DFT results

1. TiNbSiGe (Pmm2): PBEsol volume 15 Å³/atom
2. La2Sb (I4/mmm), +0.8% biaxial strain in the (001) plane: PBEsol volume 32 Å³/atom [measured: unstrained La2Sb (I4/mmm): volume = 32.32 Å³/atom (diffraction)]
3. NaAgClBr (R3m), +0.75% biaxial strain in the (0001) plane: PET-OMat-S (machine-learned potential) volume 25 Å³/atom
4. BaMn4O8 (I4/m): PBE+U volume 12 Å³/atom